At the RPBE + harmonic transition-state theory on rescaled r2SCAN geometries and vibrations level, H migration by the interstitial mechanism in V2N (space group P-31m) (no tunneling, in the fastest direction, within the (001) plane) (remark: not checked against measurements; reaching this path from the most stable site may cost more) shows a log10 of the diffusivity in m²/s (100 °C) of -15.4, a log10 of the diffusivity in m²/s (400 °C) of -11.3, a log10 of the diffusivity in m²/s (800 °C) of -9.5, an activation energy of diffusion (Arrhenius slope at 400 °C) of 0.67 eV and a log10 of the diffusion prefactor D0 in m²/s (400 °C) of -6.3.
At the CCSD(T)//ωB97X-D3(BJ) level, dissociative electron attachment to gas-phase SbH2 yielding H⁻ and SbH (remark: not checked against measurements) shows a thermochemical threshold energy at 0 K of 1.85 eV.
At the dielectric-dependent range-separated hybrid r2SCAN level, Bi on In's site in free-standing monolayer InSe (remark: such values missed their lab check) shows a transition level above valence band (+2/+1) of 0.43 eV, a transition level below conduction band (+2/+1) of 2.75 eV, a transition level relative to the vacuum level (+2/+1) of -6.52 eV, a transition level above valence band (+1/0) of 0.96 eV, a transition level below conduction band (+1/0) of 2.21 eV and a transition level relative to the vacuum level (+1/0) of -5.98 eV.
According to RPBE ΔSCF on r2SCAN+rVV10 geometries, a C atom (in C14H17Ru; bonded to 3 H and C) of the adsorbed product of the step Ru(EtCp)2 → C14H17Ru* + H* (Ru(EtCp)2 dissociates at a C-H bond of an ethyl's CH3) on Ir(111)-(2×2) with 0.25 ML of O in fcc sites (adsorption density 0.98 nm⁻²) (remark: its lab check passed, but had no case like this; the product may have lower forms) has a core-level C 1s binding energy (from the Fermi level, calibrated to one measured line) of 284.29 eV.
According to r2SCAN on HSE06 geometries, the O–O complex (O_i–O_i) in sapphire (Al2O3) (charge +2, spin 1, about C1 symmetry, nucleus: O with 1 O at 1.38 Å and 2 Al at 1.84 to 1.85 Å, part of the defect, 2.07 Å from the atom with the most spin) has a quadrupole coupling eQVzz/h of ¹⁷O of -15.9 MHz and a net spin on the atom (in its Voronoi cell) of 0.231 electrons.
According to r2SCAN+rVV10, the reaction Pb (adatom) + Ge (top layer) → Pb (top layer) + Ge (adatom) (incorporation of an adatom) on clean Si(001)-2×1, with its top layer of Ge (A_cell = 2.36 nm²) (remark: not checked against measurements) has an incorporation energy (negative if favourable) of 0.35 eV.
At the PBEsol on rescaled r2SCAN geometries level, an unsupported 0.76-nm-thick nanosheet with (100) faces, made of cubic Rh (space group Fm-3m) (4 atomic layers thick, top surface covered by an ordered hydrogen overlayer at 6.9 atoms nm⁻², T = 300 K, current ∥ [011]) (remark: not checked against measurements; functionals differ widely on its moments) shows a ballistic conductance per width (Fermi level shifted by -0.2 eV) of 16.8 G₀/nm, a ballistic conductance per width (Fermi level shifted by -0.1 eV) of 19.1 G₀/nm, a ballistic conductance per width (Fermi level shifted by +0.1 eV) of 13.9 G₀/nm and a ballistic conductance per width (Fermi level shifted by +0.2 eV) of 11.7 G₀/nm.
According to rev-vdW-DF2, single-layer MoS2 stacked on polar single-layer Ga2S3 with the α-In2Se3 structure (2×2 overlayer on a (√3×√3)R30° polar substrate strained to fit, tetrahedral side up, substrate P↑ (toward MoS2)) (remark: not checked against measurements) has a conduction band offset (MoS2's edge minus the polar layer's) of -0.312 eV and a conduction band edge of MoS2 relative to the vacuum below the polar layer of -5.690 eV.
According to r2SCAN meta-GGA, cubic RuAl (space group Pm-3m) ((111) equi-biaxial tensile straining with free Poisson relaxation perpendicular to the plane) (remark: run without spin, though a magnetic state lies lower at the highest stress; past the first instability in r2SCAN) has a mean in-plane true stress (at 22% biaxial strain) of 36.8 GPa and a mean in-plane true stress (at 24% biaxial strain) of 36.0 GPa.
At the ωB97M-V/SMD//B3LYP-D4 level, the solution-phase reaction Si(OH)(CH3)3 + H2O → CH4 + Si(OH)2(CH3)2 (solvent: water) (1 M in pure H2O, no dissociation, no explicit solvent waters) (remark: checked against only a few measurements) shows a Gibbs energy of reaction at 25 °C of -106.1 kJ/mol and an electronic energy of reaction of -96.5 kJ/mol.
At the r2SCAN meta-GGA level, cubic LiRuIn2 (space group Fm-3m) shows a lattice constant a of 6.4656 Å. As measured, LiRuIn2 (Fm-3m) has a = 6.439 Å (diffraction).
At the r2SCAN-D4//ωB97X-D3(BJ) level, the reactant complex for MoOF4(g) + Si(OOH)(OSiH3)3(g) → MoO(OOSi(OSiH3)3)F3(g) + HF(g) (singlet; second reactant: a molecular model of a hydroperoxide; surface modeled: silica) (remark: not checked against measurements) shows an enthalpy at 298 K relative to the separated reactants of -74.3 kJ/mol.